Calculated properties

| Formula | Symmetry | Case | measured | Functional | Remark | top zone-centre optical mode [cm⁻¹] |
|---|---|---|---|---|---|---|
| Pb3Cd2S5 | R-3m, no. 166 | - | - | PBEsol | without LO-TO splitting | 247 |
| Ge5SSe3Te | R3m, no. 160 | - | - | LDA | without LO-TO splitting | 244 |
| CdPb3SSeTe2 | Cm, no. 8 | - | - | PET-MAD-S 1.6 (machine-learned potential) | without LO-TO splitting | 227 |
| post-perovskite CaSnO3 | - | - | - | PET-OMAD-S (machine-learned potential) | without LO-TO splitting | 656 |
| Sc3GaN4 | I4/mmm, no. 139 | at 10 GPa | - | PET-OMat-S+D3(BJ) (machine-learned potential) | without LO-TO splitting | 607 |
| Zr3RhZn3Ge2 | P-62m, no. 189 | - | - | PBEsol | without LO-TO splitting | 256 |
| CSbO3 | R-3m, no. 166 | - | - | r2SCAN+D3(BJ) | without LO-TO splitting | 1507 |
| cubic spinel ZnGa2O4 | - | -1.5% [111] uniaxial strain, lateral dimensions fixed | unstrained ZnGa2O4 (Fd-3m): highest zone-centre phonon 706 cm⁻¹ (powder, Raman) | PBEsol | without LO-TO splitting | 697 |
| TlTeS | P1 | +1.5% biaxial strain in the (001) plane | - | PBEsol | without LO-TO splitting | 315 |
| NbVPd2 | P4/mmm, no. 123 | with the lattice vectors of TaNbPd2 | - | HSE06 | without LO-TO splitting | 196 |
| V2In | I4/mmm, no. 139 | - | - | HSE06 | without LO-TO splitting | 321 |
| Cd3ZnS3Te | P3m1 | -1.5% biaxial strain in the (0001) plane | - | PET-OMat-S (machine-learned potential) | without LO-TO splitting | 306 |